DFT results

When thio-LISICON Li$_{4}$GeS$_{4}$ is calculated with DFT (r2SCAN), the cell volume per atom is 18.7 A^3/atom. In experiments on Li4GeS4 (Pnma), the volume is 18.59 Å³/atom (diffraction).
We ran vdW-DF3-opt2 on RhCeAs (Pnma, No. 62) and found that its cell volume per atom is 19.8 A^3/atom. Experimentally, it has a volume of 19.92 Å³/atom (diffraction).
We ran rVV10 on tin(IV) fluoride (I4/mmm, No. 139) and found that its heat of formation is -2.46 eV/atom. Experiment gives it a formation enthalpy of -2.463 eV/atom (298.15 K).
When wulfenite (lead molybdate) is calculated with DFT (r2SCAN), the unit-cell parameter a is 5.457 Å and the unit-cell edge length c is 12.076 Å. Measurements on it find a = 5.435, c = 12.11 Å (wulfenite).
When tarapacaite (potassium chromate) is calculated with revPBE (remark: it relaxed far from the starting structure; the highest polar mode's), the transverse optical phonon frequency at the Γ point is 906 cm⁻¹.
When beta-gallium(II) sulfide (P6$_{3}$/mmc, No. 194) is calculated with DFT (PBE), the cell volume per atom is 25.1 A^3/atom. Experimentally, it has a volume of 21.57 Å³/atom (diffraction).
We ran revTPSS on Cu$_{2}$PbO$_{2}$ (C2/c, No. 15) and found that its unit-cell parameter a is 8.033 Å, its b-axis lattice constant is 8.139 Å, its unit-cell edge length c is 6.108 Å and its ∠(a, c) is 133.43 deg. Experimentally, it has a = 8.223, b = 8.289, c = 6.015 Å (diffraction, on the paper's own axes).
When H-phase AlTi$_{2}$N is calculated with PBE+D3, the unit-cell parameter a is 2.957 Å and the unit-cell edge length c is 13.474 Å. As measured, AlTi2N (P63/mmc) has a = 2.987 Å (powder, X-ray diffraction).
When zirconium dodecaboride (Fm$\bar{3}$m, No. 225) is calculated with revTPSS, the C$_{33}$ is 447 GPa, the C$_{44}$ is 263 GPa and the C$_{66}$ is 263 GPa. In the lab, it shows a C44 of 265 GPa (low-temperature measurement).
When Ag$_{2}$GeS$_{3}$ (Cmc2$_{1}$, No. 36) is calculated with B3LYP, the calculated E$_{gap}$ is 1.80 eV. Measurements on it find a band gap of 2.04 eV (powder, UV-vis diffuse reflectance).
When hexagonal chromium monohydride is calculated with rev-vdW-DF2, the cell volume per atom is 6.6 A^3/atom.
When α-lithium nitride is calculated with DFT (PBE), the cell volume per atom is 11.1 A^3/atom. Measurements on it find a volume of 11.36 Å³/atom (diffraction).